Computed values

Calculations on the point defect Sb_Rh in CsCl-type InRh (site fraction 1/16) with DFT-r2SCAN yield a ΔE_sub of 3.57 eV.
Calculations on a (110)-oriented tetragonal InPtY2 surface (P4/mmm) (thickness t = 5.0 Å) with rMS-RPBEl yield a vacuum work function of 3.07 eV.
With HSE06+D3, we obtain for a freestanding sheet of monoclinic ordered MoSe1.5Te0.5 (P2/m) (2-layer stack) an electron affinity of 3.50 eV.
With DFT-PBEsol, we obtain for a (010)-oriented monoclinic ZnBeS2 surface (Cm) (thickness t = 3.6 Å) a valence band maximum below the vacuum level of 6.41 eV.
In the lab, bulk Hf3N4 (I-43d) shows a band gap of 1.8 eV (at an unstated temperature, by x-ray absorption and emission). With DFT-PBEsol, we obtain for the (10-11) surface of Hf3N4 (R-3m) (14.6 Å film) a computed lowest direct bandgap of 1.543 eV.
With DFT-HSE06, we obtain for a (010)-oriented monoclinic ordered AgTe0.5S1.5 surface (Cc) (thickness t = 5.7 Å) a computed Eg of 2.57 eV.
Calculations on the point defect Ag_La^{0} in cubic Ag5La (F-43m) (supercell size: 24 atoms) with HISS yield a DOS near EF (about ±0.4 eV) of 0.364 states/eV per atom.
With DFT-r2SCAN, we obtain for the point defect V_Ti^{0} (site 1 of 4) in monoclinic Cu2Ru3TaTi4 (Cm) (supercell size: 30 atoms) an average outward displacement of the defect's nearest neighbors of -0.084 Å and a largest host-atom relaxation distance of 0.339 Å.
With SOGGA, we obtain for the point defect O_i^{0} in hexagonal GaNi6Ta (P-6m2) (24-atom cell, chemical potentials of the pure elements) (remark: doubtful: it includes the strain energy of another functional's geometry) a defect formation enthalpy ΔHf of -0.43 eV.
With r2SCAN+SOC, we obtain for the point defect As_Si in tetragonal AlPdCaSi2 (I-4m2) (site fraction 1/18) a DOS near EF (about ±0.4 eV) of 0.205 states/eV per atom.
Calculations on the (100) surface of BaSr2Pd2 (Cmc21) (6.7 Å film) with DFT-r2SCAN yield a specific surface energy of 0.61 J/m².
Calculations on the point defect Nb_W^{0} in orthorhombic WNb2TaP4 (Pmm2) (32-atom cell, chemical potentials of the pure elements) with DFT-PBEsol yield a defect formation enthalpy ΔHf of -1.25 eV.
With mBEEF, we obtain for a (11-20)-oriented rhombohedral PbBaF6 surface (R-3) (thickness t = 11.1 Å) (remark: doubtful: it includes the strain energy of another functional's geometry) a specific surface energy of 0.24 J/m².
Calculations on rhombohedral Al2CuCo2 (R-3m) with SOGGA11 yield a DOS near EF (about ±0.4 eV) of 1.086 states/eV per atom, an electron spin polarization in an energy window around EF of -37.62 % and a largest local magnetic moment (spin contribution) of 0.883 μB.
Calculations on monoclinic ZnSc6Se5 (C2/m) with DFT-r2SCAN yield a formation energy per atom of -1.60 eV/atom.
Calculations on the point defect Sn_Ir in CuAu-type IrNb (site fraction 1/16) with r2SCAN+SOC (remark: doubtful: it includes the strain energy of another functional's geometry) yield a ΔE_sub of 0.67 eV.
With r2SCAN+rVV10, we obtain for a (110)-oriented tetragonal Ga3NiCo2 surface (P4/mmm) (thickness t = 3.9 Å) a net magnetization of 0.57 μ_B/atom.
Calculations on the point defect V_Ir^{0} (next to 12 Ir) in cubic Ir7W (Fm-3m) (supercell size: 32 atoms) with DFT-r2SCAN yield a DOS near EF (about ±0.4 eV) of 0.733 states/eV per atom.
Calculations on the point defect Pb_Mo (next to 2 V and 6 W) in orthorhombic Mo6W5V (Immm) (site fraction 1/12) with optB88-vdW (remark: doubtful: it includes the strain energy of another functional's geometry) yield a ΔE_sub of 3.39 eV.
Calculations on a sheet of LaH2I (R-3m) (2 layers) with r2SCAN+D3(BJ) yield a conduction-band effective mass of 1.40 m0.
Calculations on a (100)-oriented tetragonal ordered Mg0.5Zn0.5O surface (P-4m2) (thickness t = 14.6 Å) with r2SCAN+D3(BJ)-ATM yield a valence band maximum below the vacuum level of 5.76 eV.
Calculations on a (0001)-oriented hexagonal Fe3As surface (P63/mmc) (thickness t = 4.2 Å) with DFT-PBEsol yield a vacuum work function of 4.63 eV.
Calculations on tetragonal Cu4Sr4SOSe2F4 (I4mm) with DFT-r2SCAN yield a formation energy per atom of -2.25 eV/atom.
With DFT-PBEsol, we obtain for the (10-10) surface of Zn6Se5Te (P31m) (12.1 Å film) a computed lowest direct bandgap of 1.812 eV.
Calculations on rhombohedral Bi2CuRb5 (R-3m) with PET-OMat-S+D3(BJ) (machine-learned potential) yield a formation energy per atom of -0.24 eV/atom.
Calculations on the (110) surface of Ca4PbTe5 (I4/mmm) (9.5 Å film) with DFT-PBEsol yield a valence band maximum below the vacuum level of 4.46 eV.
With DFT (LDA), we obtain for the (100) surface of Mg2ScZn (I4/mmm) (4.5 Å film) a vacuum work function of 3.79 eV.
Calculations on the (001) surface of PoSe3 (Im-3m) (14.7 Å film) with DFT-r2SCAN (remark: doubtful: the k-mesh, or the interpolation on it, may be too coarse) yield an average nearest-neighbor distance of 2.849 Å, a slab thickness d between the centres of the outermost atoms of 12.90 Å and a min. internuclear distance of 2.740 Å.
As measured, ZrN (Fm-3m) has a work function of 3.9 eV. With DFT-r2SCAN, we obtain for a (001)-oriented cubic ZrN surface (thickness t = 6.8 Å) (remark: doubtful) a vacuum work function of 2.08 eV.
With DFT-HSE06, we obtain for the point defect Pb_Al (next to 10 Al, 1 Mo and 1 Ta) in triclinic Al7Co3MoTa (P1) (site fraction 1/21) a ΔE_sub of 1.90 eV.
With DFT-r2SCAN, we obtain for a (100)-oriented tetragonal ZnNiIrTa surface (I-4m2) (thickness t = 5.8 Å) an average nearest-neighbor distance of 2.567 Å, a slab thickness d between the centres of the outermost atoms of 4.224 Å and a min. internuclear distance of 2.460 Å.
With DFT-PBEsol, we obtain for tetragonal ordered MgIn4.5Ga0.5 (P4/mmm) a DOS near EF (about ±0.4 eV) of 0.416 states/eV per atom.